Calculated properties

* Ta2Nb4As3N3 [Cm]: PET-OMAD-S (machine-learned potential) volume 13.9 Å³/atom
* Ti5RuFe4 [P4/mmm], +2.4% uniaxial strain along [110]: SevenNet-0 (machine-learned potential) volume 13.3 Å³/atom
* SrCu2O2 [I4_1/amd]: DFT (r2SCAN) volume 14.7 Å³/atom
* CrB-type tungsten monoboride: DFT-PBEsol volume 10.3 Å³/atom; vs experiment: WB (I41/amd): volume = 10.27 Å³/atom (diffraction)
* Np2Pt2Tl [P4/mbm]: DFT-PBEsol (remark: not the ground state) volume 21.5 Å³/atom
* Y2Sb [P4/nmm]: rMS-RPBEl volume 28.6 Å³/atom
* Au2In2Sb [P3m1], at 2 GPa: BEEF-vdW volume 25.4 Å³/atom
* LaPtAlO6 [P312]: OFR2 volume 12.8 Å³/atom
* Pu2Pd2In [P4/mbm]: DFT-PBEsol (remark: not the ground state) volume 21.6 Å³/atom
* Ca5MgTe5S [Cm], -1.5% (100) biaxial strain: DFT (r2SCAN) volume 29.5 Å³/atom
* MoCu3Se4 [P-43m]: hybrid DFT (HSE06) volume 23.0 Å³/atom
* SrPtTl6 [P4/mmm]: DFT (r2SCAN) volume 29.5 Å³/atom
* 3R-molybdenum disulfide [R3m]: PET-OMat-S+D3(BJ) (machine-learned potential) volume 17.5 Å³/atom; vs experiment: volume = 17.61 Å³/atom (diffraction)
* GaAlNSb [P3m1]: DFT-PBEsol volume 17.9 Å³/atom
* TiWS2Se2 [P-3m1], +1% (0001) biaxial strain: rVV10 volume 20.9 Å³/atom
* AlB4NP4 [R3m]: DFT-PBEsol volume 11.6 Å³/atom